When a neutral indium vacancy defect (next to 3 N) in In₄N₂PAs (space group P3m1) (32-site supercell) is calculated with HSE06, the density of states within about 0.4 eV of the Fermi level is 0.265 states/eV per atom. When a neutral Sc vacancy (3-fold site) in Sc3C2 (space group P-3m1) (35-atom cell, C-rich) is calculated with PBEsol, the formation energy is 4.19 eV. We ran PBEsol on BaAl₂Ge₂ (space group I4/mmm) and found that its volume is 22.7 Å³ per atom. In the lab, BaAl2Ge2 (I4/mmm) shows a volume of 23.56 Å³/atom (diffraction). We ran PET-OMat-S (machine-learned potential) on Pt₁₀CdSbSi₂ (space group I4/mmm) and found that its shear modulus (Hill average) is 55.28 GPa, its Young's modulus (Hill average) is 151.1 GPa, its highest zone-centre vibration of the computed cell is 353.2 cm⁻¹, its energy of mixing from Pt5CdSi and Pt5SbSi in the P4/mmm structure is -23.42 meV/atom, its Poisson's ratio (Hill average) is 0.366 and its longitudinal speed of sound in a polycrystal is 4.008 km/s. When Co₄Pt (space group I4/m) is calculated with PET-OMat-S (machine-learned potential), the elastic constant C44 is 126.7 GPa, the Poisson's ratio (Hill average) is 0.259, the longitudinal speed of sound in a polycrystal is 4.682 km/s, the transverse speed of sound in a polycrystal is 2.668 km/s and the elastic Debye temperature is 386.4 K. We ran r2SCAN on boron substituting for carbon in Sc₂C (space group P3̄m1) (1 of 9 replaced) and found that its substitution energy is 1.54 eV. We ran r2SCAN on a neutral nickel vacancy defect in MgScPdNi (space group F4̄3m) (32-atom simulation cell, with respect to the elemental phases) and found that its formation energy is 0.64 eV. We ran rigid-ion Morse (force field) on the (010) surface of BaMgO2 (space group Pnma) (8.7 Å film) (remark: doubtful) and found that its surface energy is 1.21 J/m². When Ag2ZnSnS2Te2 (space group Fmm2) is calculated with CAM-B3LYP (remark: doubtful), the theoretical widest gap near the Fermi level is 2.731 eV and the theoretical gap between filled and empty levels is 2.731 eV. When the neutral hydrogen interstitial in CdHg₃Te₄ (space group R3m) (32-atom simulation cell, with respect to the elemental phases) is calculated with r2SCAN (remark: doubtful), the formation energy is 1.26 eV. When Ti₂Pd₅ (space group C2/c) is calculated with MEAM (force field), the volume is 15.0 Å³ per atom. We ran HISS on the (010) surface of PtNi5Al6 (space group Cmmm) (12.3 Å film) and found that its theoretical band gap is 0.00 eV. When a neutral arsenic vacancy defect (next to 2 Al and 2 Ga) in Ga₅AlN₄As₂ (space group Cm) (36-site supercell) is calculated with optB88-vdW (remark: doubtful), the net spin moment of the cell is 0.255 μB and the largest spin moment on one atom is 0.036 μB. We ran r2SCAN+D3(BJ)-ATM on bismuth substituting for antimony in B₅P₂AsSb₂ (space group C2) (1 of 8 replaced) (remark: doubtful: the cell isn't fully relaxed) and found that its substitution energy is 1.10 eV. We ran SevenNet-0 (machine-learned potential) on a neutral aluminum-on-titanium antisite in Ti₃Ir₂NiAl₃ (space group P6̄2m) (27-atom simulation cell, with respect to the elemental phases) and found that its formation energy is 0.06 eV. We ran r2SCAN on a neutral phosphorus-on-arsenic antisite (next to 4 Ga) in InGa₃P₂As₂ (space group P3m1) (32-atom simulation cell, with respect to the elemental phases) and found that its formation energy is -0.07 eV.